Simulation summary

orthorhombic ordered Ge0.5Si0.5O2 (C222_1), +1% uniaxial strain parallel to [001] by HSE06@PBE → theoretical Eg 6.32 eV
rhombohedral Sb2Se2Te (R-3m), +1% equibiaxial strain in (0001) by PET-OMAD-S+D3(BJ) (machine-learned potential) → strain energy per atom 1.037 meV/atom, mean in-plane stress σ∥ (positive = tensile) 0.598 GPa
B27 iron monoboride, -2% equibiaxial strain in (001) by DFT-PBE → magnetic moment per atom 0.57 μB/atom [observed: unstrained FeB (Pnma): saturation moment per atom 0.56 μB (extrapolated to 0 K)]
TaSTe (P-6m2) by DFT-HSE06 → theoretical Eg 0.00 eV
monoclinic Cs2LiFe3F12 (C2/m) by PBE+U → lattice parameter along the a axis 12.78 angstrom, b-axis length 7.492 angstrom, unit-cell parameter c 7.406 angstrom, ∠(a, c) of the conventional cell 124.5 deg
YGaO3 (R3c) by DFT-r2SCAN → theoretical Eg^dir 4.782 eV
D03 TaW3 by SevenNet-0 (machine-learned potential) → volume per atom 16.6 Å³ per atom
trigonal In6N5P (P3m1) by DFT-PBEsol → frequency of the lowest Γ-point optical mode (negative values denote imaginary frequencies) 33.11 cm-1
monoclinic CaMn2O4 (C2/c) by revPBE (remark: doubtful: it includes the strain energy of another functional's geometry) → E_f -2.00 eV atom⁻¹
Li2HgV3O8 (P-1) by DFT-r2SCAN → magnetic moment per atom 0.21 μB/atom
orthorhombic ZrTa (Cmmm) by EAM (force field) → G_VRH 52.24 GPa, aggregate Young's modulus Y (VRH) 140.2 GPa, Poisson's ratio (Voigt–Reuss–Hill average) 0.342, polycrystalline longitudinal sound velocity 4.417 km/s, polycrystalline shear wave velocity 2.164 km/s, Debye characteristic temperature from elastic data 265.4 K
tetragonal dysprosium oxide telluride (Dy2O2Te) (I4/mmm), +1.5% equibiaxial strain in (001) by CHGNet 0.3.0 (machine-learned potential) → volume per atom 19.5 Å³ per atom [observed: unstrained Dy2O2Te (I4/mmm): volume 19.09 Å³/atom (diffraction)]
trigonal SnSi5C6 (P3m1), -3% uniaxial strain parallel to [1-100] by HSE06@PBE → theoretical Eg^dir 3.262 eV
shandite Ni3Pb2S2, +1.5% equibiaxial strain in (0001) by SCAN → volume per atom 17.8 Å³ per atom [observed: unstrained Ni3Pb2S2 (R-3m): volume 17.51 Å³/atom (diffraction)]
monoclinic ordered Hf0.5Zr0.5SiO4 (P2) by TPSS → conduction-band effective mass 0.95 m_e
diamond-cubic germanium (Fd-3m) by optB86b-vdW → theoretical Eg 0.00 eV
hexagonal PrAuSn (P6_3/mmc) by DFT-PBE → magnetic moment per atom 0.72 μB/atom
Ta2Nb4AsP5 (Imm2), +2% uniaxial strain along [001] by DFT-r2SCAN → lattice parameter along the a axis 3.331 angstrom, b-axis length 3.336 angstrom, unit-cell parameter c 35.24 angstrom, mass per unit volume 8.172 g/cc, average nearest-neighbor distance 2.549 angstrom, smallest first-neighbour distance of tantalum 2.532 angstrom
monoclinic ZrPtS2Se2 (C2/m) by PBE+D3(BJ) → volume per atom 20.9 Å³ per atom
Pd2Ni5 (C2/m), spins ferromagnetic by DFT-PBEsol → lattice parameter along the a axis 8.071 angstrom, b-axis length 3.577 angstrom, unit-cell parameter c 5.722 angstrom, mass per unit volume 10.28 g/cc, average nearest-neighbor distance 2.518 angstrom, ∠(a, c) of the conventional cell 98.17 deg
wurtzite indium mononitride, -1.5% equibiaxial strain in (0001) by PET-OMat-S+D3(BJ) (machine-learned potential) → strain energy per atom 5.399 meV/atom, mean in-plane stress σ∥ (positive = tensile) -3.739 GPa
cubic Cu4OS (P-43m), uniaxially strained by +2% along [111], zero transverse strain by DFT-PBEsol → average nearest-neighbor distance 1.892 angstrom, smallest first-neighbour distance of sulfur 2.111 angstrom, longest S bond length in the first coordination shell 2.112 angstrom
hexagonal molybdenum monocarbide (MoC) (P6_3/mmc), at a pressure of 10 GPa by DFT-PBEsol → theoretical Eg 0.00 eV [observed: MoC (NaCl type, Fm-3m) at ambient pressure: band gap 0 eV (a metal, no gap)]
rhombohedral ordered AlP0.5As0.5 (R3m) by SevenNet-l3i5 (machine-learned potential) → volume per atom 22.0 Å³ per atom
K4HgAs2 (R-3m) by DFT-PBEsol → C33 39.99 GPa, C44 5.04 GPa, Poisson's ratio (Voigt–Reuss–Hill average) 0.287, polycrystalline longitudinal sound velocity 2.889 km/s, polycrystalline shear wave velocity 1.579 km/s, Debye characteristic temperature from elastic data 156.9 K
LiPt3 (Pm-3m) by MACE-MPA-0 (machine-learned potential) → polycrystalline longitudinal sound velocity 4.019 km/s, polycrystalline shear wave velocity 2.136 km/s, Debye characteristic temperature from elastic data 292.1 K
monoclinic V3RuPd2As3 (Cm) by DFT-PBE → maximum atom-resolved spin moment 1.690 Bohr magnetons
tetragonal ordered In0.5Al0.5P (P-4m2), uniaxially strained by -3% along [001], zero transverse strain by GLLB-SC (remark: doubtful) → conduction-band effective mass 0.32 m_e
monoclinic ordered Mg0.5Zn0.5S0.25Se0.75 (Pm) by DFT-PBEsol → E_f -0.98 eV atom⁻¹
orthorhombic hafnium(IV) silicate (HfSiO4) (Cmmm) by DFT-PBE → volume per atom 10.3 Å³ per atom [observed: HfSiO4 (I41/amd): volume 10.73 Å³/atom (diffraction)]
rocksalt zinc monoxide, +1% equibiaxial strain in (111) by PBE0@PBE → theoretical Eg 3.08 eV [observed: ZnO (phase not stated): band gap 3.4 eV (intrinsic, undoped)]
gamma-TiAl (P4/mmm) by DFT-r2SCAN → mean density of states in a window of roughly ±0.2 eV centred on EF 0.800 states/eV per atom, average Fermi velocity 4.082 10⁵ m/s, isotropically averaged Drude plasma energy 4.974 eV, in-plane Drude plasma frequency 5.170 eV, c-axis unscreened plasma energy 4.559 eV, direction-averaged resistivity scaling figure of merit (ρ0λ) 9.184 10⁻¹⁶ Ω m²